Compound  Space group  Case  expt.  Theory  Remark  Magnetization M [μB per atom]
RbVSe2  I-4m2  -  -  DFT (r2SCAN)  -  0.50
Mn₂FePb  P4/mmm  -  -  PBEsol+SOC  -  2.00
alpha-sodium ferrite  -  -  saturation moment per atom 1.25 μB (in a saturating field, pulsed-field magnetization to 25 T)  DFT (PBEsol)  not the ground state  1.18
ScNb2Mn3  P4/mmm  at 8 GPa  -  DFT (r2SCAN)  doubtful: the cells may be in different spin or electronic states, so their differences needn't come from the stated change  0.23